{"formula": "wurtzite GaN with Zn on 8.33% of the cation sites and Hf on 8.33% of the cation sites", "case": "(0001) film at 0% biaxial strain, one quasi-random Ga40Zn4Hf4N48 cell", "xc": "r2SCAN+rVV10", "remark": "not checked against measurements", "lattice parameter a [Å]": 3.220, "c-axis lattice constant [Å]": 5.191}
{"formula": "TiO₂:Sc (rutile, 2 Sc_Ti + 1 V_O in 8 f.u.)", "case": "(001) film held at -2% biaxial epitaxial strain, most favorable configuration found, Imm2 (No. 44), ideal rutile coordinate system with a ≤ b", "xc": "DFT (PBEsol)", "remark": "not checked against measurements", "lattice parameter a [Å]": 4.557, "unit cell parameter b [Å]": 4.557, "c lattice parameter [Å]": 3.089, "formula-unit volume [Å3]": 32.00, "largest departure of a unit-cell angle from 90° [°]": 3.8}
{"formula": "perovskite-phase SrTiO₃ with Hf occupying 1 of the Ti sites in 4 formula units", "case": "(111) film clamped to the lattice of SrRuO3, space group P1, pseudocubic axes a ≤ b ≤ c", "xc": "DFT (LDA)", "remark": "not checked against measurements; for one orientation of the dopants", "lattice parameter a [Å]": 3.869, "unit cell parameter b [Å]": 3.882, "c lattice parameter [Å]": 3.914, "formula-unit volume [Å3]": 58.75, "mean metal–anion–metal bridging angle between octahedra [°]": 165.7, "largest departure of a unit-cell angle from 90° [°]": 1.0}
{"formula": "L10 CdPt", "xc": "RPBE", "lattice parameter a [Å]": 3.031, "c lattice constant [Å]": 3.917}
{"formula": "Zn₂Sr", "sg": "#74", "case": "a < c < b", "experiment": "a = 4.779, b = 7.795, c = 7.82 Å (diffraction, on the paper's own axes)", "xc": "DFT (r2SCAN)", "lattice parameter a [Å]": 4.750, "unit-cell parameter b [Å]": 7.728, "c lattice constant [Å]": 7.641}
{"formula": "rutile TiO₂/HfO₂ (100) superlattice", "case": "(m, n) = (3, 1) cation planes, stress σ = 0, SG P2, ideal rutile basis", "xc": "r2SCAN+rVV10", "remark": "not checked against measurements", "lattice parameter a [Å]": 4.642, "unit cell parameter b [Å]": 4.637, "c lattice parameter [Å]": 3.038, "formula-unit volume [Å3]": 32.70, "largest departure of a unit-cell angle from 90° [°]": 0.3}
{"formula": "TiO₂:Be (rutile, 1 Be_Ti + 1 V_O in 12 f.u.)", "case": "most stable configuration found, cell and ions fully relaxed, P1 symmetry, ideal rutile axes (a ≤ b)", "xc": "DFT (PBEsol)", "remark": "not checked against measurements", "lattice parameter a [Å]": 4.610, "unit cell parameter b [Å]": 4.617, "c lattice parameter [Å]": 2.926, "formula-unit volume [Å3]": 31.13, "largest departure of a unit-cell angle from 90° [°]": 1.0}
{"formula": "wurtzite AlN with Sb on 16.7% of the cation sites", "case": "stress-free, one quasi-random Al40Sb8N48 cell", "xc": "hybrid DFT (HSE06)", "remark": "not checked against measurements", "lattice parameter a [Å]": 3.186, "c-axis lattice constant [Å]": 5.122}
{"formula": "SrTiO₃ with the perovskite structure", "case": "P-1 phase, (111) film, biaxial strain of -2%, a ≤ b ≤ c in pseudocubic notation", "xc": "r2SCAN+rVV10", "remark": "not checked against measurements", "lattice parameter a [Å]": 3.855, "unit cell parameter b [Å]": 3.864, "c lattice parameter [Å]": 3.868, "formula-unit volume [Å3]": 57.57, "mean metal–anion–metal bridging angle between octahedra [°]": 171.3, "largest departure of a unit-cell angle from 90° [°]": 1.4}
{"formula": "Al₀.₇₅Sc₀.₂₅N in the flat-layer P6_3/mmc-type hexagonal structure (planarity imposed), 16.7% of cation sites occupied by Y", "case": "epitaxially strained to the (0001) plane of the wurtzite phase at +2% biaxial strain, single Al₂₈Sc₁₂Y₈N₄₈ SQS", "xc": "r2SCAN+rVV10", "remark": "not checked against measurements", "lattice parameter a [Å]": 3.419, "c-axis lattice constant [Å]": 4.553}
{"formula": "anatase TiO₂:La (2 La replacing Ti, 1 O vacancy, 8-formula-unit cell)", "case": "lowest-energy config. found, stress σ = 0, s.g. P1, ideal anatase axes a ≤ b", "xc": "DFT (PBEsol)", "remark": "not checked against measurements; the anatase cell is probably only metastable; the anatase cell is partly reconstructed", "lattice parameter a [Å]": 3.735, "unit cell parameter b [Å]": 3.985, "c lattice parameter [Å]": 10.850, "formula-unit volume [Å3]": 39.66, "largest departure of a unit-cell angle from 90° [°]": 9.5}
{"formula": "rock salt AlN with Cr on 4.17% of the cation sites", "case": "stress-free, one quasi-random Al46Cr2N48 cell", "xc": "DFT (PBEsol)", "remark": "not checked against measurements", "lattice parameter a [Å]": 4.049}
{"formula": "wurtzite AlN with La on 16.7% of the cation sites, with the dopants filling whole columns along c", "case": "stress-free, Al40La8N48 cell", "xc": "r2SCAN+rVV10", "remark": "not checked against measurements", "lattice parameter a [Å]": 3.243, "c-axis lattice constant [Å]": 5.187}
{"formula": "Al₀.₈₃Sc₀.₁₇N in the flat-layer P6_3/mmc-type hexagonal structure (planarity imposed), 8.33% of cation sites occupied by Lu", "case": "0 GPa, Al₃₆Sc₈Lu₄N₄₈ quasirandom supercell, single configuration", "xc": "DFT (PBEsol)", "remark": "not checked against measurements", "lattice parameter a [Å]": 3.415, "c-axis lattice constant [Å]": 4.281}
{"formula": "polar orthorhombic (Pca21) HfO₂ with Mg on 6.25% of the cation sites and compensating vacancies on 3.12% of the O sites", "case": "(111) epitaxial film, +2% biaxial strain, alloy modeled by one Hf₃₀Mg₂O₆₂ SQS", "xc": "DFT (r2SCAN)", "remark": "not checked against measurements", "lattice parameter a [Å]": 5.272, "b-axis lattice parameter [Å]": 5.078, "c-axis lattice constant [Å]": 5.087}
{"formula": "cubic Laves phase Be₂Ta", "experiment": "a = 6.507 Å (C15)", "xc": "DFT (r2SCAN)", "lattice parameter a [Å]": 6.508}